At the GGA-PBEsol level, GeSi3 (space group P3m1) (+2% biaxial strain in the (10-10) plane) (remark: without LO-TO splitting) shows a top optical phonon of 477 cm-1. In experiments on Si0.75Ge0.25 (diamond-type random alloy, Fd-3m), the highest zone-centre phonon is 502 cm⁻¹ (film, 300 K, Raman scattering).

At the SevenNet-l3i5 (machine-learned potential) level, PbZnSe2 (space group R-3m) (-1.2% biaxial strain in the (0001) plane) (remark: without LO-TO splitting) shows a top optical phonon of 149 cm-1.

At the MACE-MPA-0 (machine-learned potential) level, cubic TiN (space group Fm-3m, No. 225) (with the lattice vectors of ZrN) (remark: without LO-TO splitting) shows a top optical phonon of 178 cm-1.

At the PBE+D3(BJ) level, orthorhombic PAsO4 (space group Pnma, No. 62) ((001) plane strained biaxially by -2.4%, remaining dimensions unchanged) (remark: without LO-TO splitting) shows a top optical phonon of 1214 cm-1.

At the PET-OMat-S+D3(BJ) (machine-learned potential) level, rhombohedral In2TeSe (space group R3m, No. 160) (remark: without LO-TO splitting) shows a top optical phonon of 208 cm-1.

According to GGA-PBEsol, Mg3As2 (space group Pn-3m) (remark: without LO-TO splitting) has a top optical phonon of 355 cm-1.

At the MACE-MPA-0 (machine-learned potential) level, tetragonal Sr2TiNbO6 (space group P4/mmm, No. 123) (remark: without LO-TO splitting) shows a top optical phonon of 562 cm-1.

At the WC level, HfGeO4 (space group Cmmm) (remark: without LO-TO splitting) shows a top optical phonon of 794 cm-1.

According to SevenNet-l3i5 (machine-learned potential), tetragonal CoCuAl2 (space group P4/mmm, No. 123) (remark: doubtful: it relaxed to a cell whose proportions differ from the given one's by over 8%; without LO-TO splitting) has a top optical phonon of 320 cm-1.

At the rigid-ion Morse (force field) level, SnGe2SiO8 (space group Cmmm) (remark: without LO-TO splitting) shows a top optical phonon of 969 cm-1.

According to GFN1-xTB (tight binding), orthorhombic AlB3N4 (space group Imm2, No. 44) (remark: doubtful: it relaxed to a cell whose proportions differ from the given one's by over 8%; without LO-TO splitting) has a top optical phonon of 1441 cm-1.

At the MACE-MPA-0 (machine-learned potential) level, trigonal NbAlN2 (space group P-3m1, No. 164) ((0001) plane strained biaxially by +1.2%) (remark: without LO-TO splitting) shows a top optical phonon of 633 cm-1.